Simulation summary

Crystal; Space group; System; Method; Remark; Valence band maximum below the vacuum level [eV]; experiment
MgS; P63mc; (10-10) surface, 3.5 Å film; GGA-PBEsol; -; 6.14; -
beta-cristobalite SiO₂(110) surface; I4̄2d, no. 122; 10.6-Å-thick slab; GGA-PBE; -; 8.16; SiO2 (amorphous): ionisation energy 9.4 eV
Sn₂PbS₃(101̄0) surface; P3̄m1, no. 164; 14.5-Å-thick slab; HSEsol; -; 5.20; -
Sc₂AlN₃(001) surface; Immm, no. 71; 13.9-Å-thick slab; GGA-PBE; -; 3.38; -
diamond cubic Si; Fd-3m; (111) surface, 12.6 Å film, hydrogen-capped; GGA-PBE; -; 4.78; -
ordered Si₀.₅Ge₀.₅(112̄0) surface; P3m1, no. 156; d_slab = 5.9 Å, hydrogen termination; GGA-PBE; -; 4.71; -
ZrSeTe; R3m, no. 160; 2D sheet, 2L; GGA-PBE; -; 5.48; -
HfTiO4; -; (100) film, about 8 Å thick, with S for the outermost O; GGA-PBE; -; 7.28; -
6H-CdI₂; P3m1, no. 156; 2D sheet, 3L; HSE; -; 6.92; -
monoclinic Ga₂O₃(100) surface; -; 17.9-Å-thick slab; DFT-LDA; -; 7.38; -
B₂NP(112̄0) surface; R3m, no. 160; 8.7-Å-thick slab; GGA-PBEsol; -; 4.81; -
MgCd₂O₃(101̄0) surface; P3̄m1, no. 164; 5.6-Å-thick slab; PBE0@PBE; -; 7.13; -
ordered PdTe₀.₅Se₁.₅; P2₁, no. 4; 2D sheet, 2L; r²SCAN; doubtful; 4.93; -
monoclinic ZrO₂(001) surface; P2₁/c, no. 14; 5.2-Å-thick slab; RPBE; -; 6.66; -
α-LiAlO₂(112̄0) surface; R3̄m, no. 166; 8.5-Å-thick slab; PBE+D3(BJ); -; 5.86; -
ordered Sc₀.₆Ga₀.₄N(100) surface; C2/m, no. 12; 18.0-Å-thick slab; PW91; -; 4.08; -
W₂MoS₃Se₃; Cm, no. 8; 2D sheet, 2L; r²SCAN+rVV10; doubtful; 5.58; -
3R-MoSSe; -; 2D sheet, 2L; HSEsol; doubtful; 6.22; -
GeSi3; P3m1; (11-20) surface, 7.7 Å film, hydrogen-capped; DFT-LDA; -; 4.95; -
ScSbSTe2; R3m; sheet, 1 layer; optB88-vdW; doubtful; 4.23; -
InGaPSb(112̄0) surface; P3m1, no. 156; 6.3-Å-thick slab; GGA-PBE; -; 4.86; -
ordered GaTe₀.₅Se₀.₅; -; 2D sheet; HSE06@PBE; doubtful; 5.84; -
GaAlNP(112̄0) surface; P3m1, no. 156; 6.9-Å-thick slab; DFT-LDA; -; 5.35; -
GeSb₂Te₄; R3m, no. 160; 2D sheet, layer count 1; GGA-PBE; doubtful; 4.56; -
ordered Zr₀.₅Ti₀.₅O₂(100) surface; Pmn2₁, no. 31; 3.9-Å-thick slab; GGA-PBEsol; -; 7.61; -
InAlS₃(112̄0) surface; R3c, no. 161; 6.4-Å-thick slab; DFT-LDA; -; 6.19; -
orthorhombic GeS; -; 2D sheet, layer count 1; HSE06@PBE; -; 5.41; GeS (orthorhombic (GeS-type, Pnma)): ionisation energy 5.7 eV (photoemission)
diamond (C); -; (110) facet, d_slab = 12.6 Å, hydrogen termination; GGA-PBEsol; -; 3.01; -
Be₃ZnS₂Te₂(112̄0) surface; R3m, no. 160; 7.7-Å-thick slab; vdW-DF-cx; -; 5.62; -
ordered Ga₀.₅Al₀.₅N(112̄0) surface; P3m1, no. 156; 7.8-Å-thick slab; DFT-LDA; -; 5.92; -
Cs₂SnCl₆(111) surface; Fm3̄m, no. 225; 17.3-Å-thick slab; GGA-PBEsol; -; 6.80; -
marcasite FeS2; Pnnm; (010) surface, 8.1 Å film; HSE; doubtful; 5.85; -